{"compound": "TiW3", "space_group": "Immm", "method": "HSE06", "density of states within about 0.2 eV of the Fermi energy [states/eV per atom]": 0.616, "Fermi velocity averaged over the Fermi surface [10⁵ m/s]": 4.856}
{"compound": "Ag2Zn", "space_group": "I4/mmm", "system": "biaxially strained by +2.4% in the (100) plane", "method": "optB88-vdW", "density of states within about 0.2 eV of the Fermi energy [states/eV per atom]": 0.286, "Fermi velocity averaged over the Fermi surface [10⁵ m/s]": 11.74, "mean in-plane stress (negative in compression) [GPa]": 1.004}
{"compound": "InSn3", "space_group": "I4/mmm", "method": "WC", "remark": "doubtful", "density of states within about 0.2 eV of the Fermi energy [states/eV per atom]": 0.439}
{"compound": "Ti2Mo2CN", "space_group": "Imm2", "method": "r²SCAN+SOC", "density of states within about 0.2 eV of the Fermi energy [states/eV per atom]": 0.699}
{"compound": "Y2Pt3Si", "space_group": "R-3m", "method": "HSE12s", "density of states within about 0.2 eV of the Fermi energy [states/eV per atom]": 0.316}
{"compound": "Ga2Al3N3As2", "space_group": "Imm2", "method": "TM", "density of states within about 0.2 eV of the Fermi energy [states/eV per atom]": 0.088}
{"compound": "CaLiScIn", "space_group": "F-43m", "method": "optB86b-vdW", "density of states within about 0.2 eV of the Fermi energy [states/eV per atom]": 0.716, "Fermi velocity averaged over the Fermi surface [10⁵ m/s]": 3.051}
{"compound": "LaCuSi2", "space_group": "R-3m", "method": "AM05", "density of states within about 0.2 eV of the Fermi energy [states/eV per atom]": 0.278, "Fermi velocity averaged over the Fermi surface [10⁵ m/s]": 5.067}
{"compound": "Tl2HgTe2", "space_group": "P21/m", "method": "HSE06", "density of states within about 0.2 eV of the Fermi energy [states/eV per atom]": 0.344}
{"compound": "Ti2CGe MAX phase", "space_group": "P63/mmc", "system": "+1.5% biaxial strain in the (10-10) plane, other dimensions held", "method": "HSE03", "density of states within about 0.2 eV of the Fermi energy [states/eV per atom]": 0.326, "energy difference ΔE with respect to the unstrained lattice [meV/atom]": 7.722, "mean in-plane stress (negative in compression) [GPa]": 6.036}
{"compound": "Ta2V2CN3", "space_group": "Pmm2", "method": "r2SCAN", "remark": "doubtful: the average over energy may be far from the value at the Fermi level itself, and can even change the other way", "density of states within about 0.2 eV of the Fermi energy [states/eV per atom]": 0.436}
{"compound": "Sr2MnO2Cl2", "space_group": "I4/mmm", "method": "optB86b-vdW", "density of states within about 0.2 eV of the Fermi energy [states/eV per atom]": 0.309, "spin polarization near the Fermi level [%]": -75.59, "maximum atom-resolved spin moment [μ_B]": 4.070}
{"compound": "Nb8Sn", "space_group": "Fmmm", "method": "PBEsol", "density of states within about 0.2 eV of the Fermi energy [states/eV per atom]": 1.039, "isotropic shear modulus μ (Hill approximation) [GPa]": 54.48, "Hill-averaged Young's modulus [GPa]": 148.3, "polycrystalline Poisson's ratio ν (Hill average)": 0.361, "longitudinal sound velocity vl (polycrystalline) [km s⁻¹]": 5.306, "transverse wave speed cT in a polycrystalline solid [km s⁻¹]": 2.475}
{"compound": "Nb2C", "space_group": "P-3m1", "method": "r2SCAN", "density of states within about 0.2 eV of the Fermi energy [states/eV per atom]": 0.327}
{"compound": "TaAu", "space_group": "P4/nmm", "method": "r²SCAN+SOC", "remark": "doubtful", "density of states within about 0.2 eV of the Fermi energy [states/eV per atom]": 0.720}
{"compound": "TaAs", "space_group": "P-62m", "method": "HSE06", "density of states within about 0.2 eV of the Fermi energy [states/eV per atom]": 0.302}
{"compound": "VFePtPd", "space_group": "I-4m2", "method": "LDA (VWN)", "remark": "doubtful", "density of states within about 0.2 eV of the Fermi energy [states/eV per atom]": 1.027, "Fermi velocity averaged over the Fermi surface [10⁵ m/s]": 2.491, "spin polarization near the Fermi level [%]": -63.07, "maximum atom-resolved spin moment [μ_B]": 2.495}
{"compound": "BaMg2Cu2", "space_group": "I4/mmm", "system": "uniaxial strain ε = +1.5% along [001]", "method": "SG4", "density of states within about 0.2 eV of the Fermi energy [states/eV per atom]": 0.570, "σ (uniaxial, tension positive) [GPa]": 0.558}
{"compound": "YZn2Ge", "space_group": "P4/mmm", "system": "+2.4% biaxial strain in the (001) plane", "method": "r²SCAN+rVV10", "density of states within about 0.2 eV of the Fermi energy [states/eV per atom]": 0.278, "Fermi velocity averaged over the Fermi surface [10⁵ m/s]": 9.545}
{"compound": "Y3GaO", "space_group": "Pm-3m", "method": "HISS", "density of states within about 0.2 eV of the Fermi energy [states/eV per atom]": 0.520, "isotropic shear modulus μ (Hill approximation) [GPa]": 52.83, "Hill-averaged Young's modulus [GPa]": 133.1, "elastic stiffness constant C11 [GPa]": 164.9, "elastic stiffness constant C12 [GPa]": 55.88, "elastic stiffness constant C44 [GPa]": 51.73}
{"compound": "Co2Ni4In2BC", "space_group": "I4/mmm", "system": "in the Ir2Ni4In2BC lattice", "method": "optB86b-vdW", "density of states within about 0.2 eV of the Fermi energy [states/eV per atom]": 0.629, "spin polarization near the Fermi level [%]": -14.06, "maximum atom-resolved spin moment [μ_B]": 0.819}
{"compound": "rhombohedral LaFeO3", "system": "+2.4% (0001) biaxial strain, out-of-plane dimension fixed", "method": "AM05", "density of states within about 0.2 eV of the Fermi energy [states/eV per atom]": 0.562, "spin polarization near the Fermi level [%]": -52.72, "maximum atom-resolved spin moment [μ_B]": 3.389, "measured": "unstrained LaFeO3 (Pnma): ordered moment 3.77 μB (powder, for Fe, time-of-flight neutron diffraction)"}
{"compound": "Sc2PO", "space_group": "R-3m", "method": "HSE06", "density of states within about 0.2 eV of the Fermi energy [states/eV per atom]": 0.293, "Fermi velocity averaged over the Fermi surface [10⁵ m/s]": 6.476, "isotropic shear modulus μ (Hill approximation) [GPa]": 77.35, "Hill-averaged Young's modulus [GPa]": 194.0, "elastic stiffness constant C11 [GPa]": 216.3, "elastic stiffness constant C12 [GPa]": 91.19}
{"compound": "CdIr2Sn2", "space_group": "P-3m1", "method": "OFR2", "density of states within about 0.2 eV of the Fermi energy [states/eV per atom]": 0.400}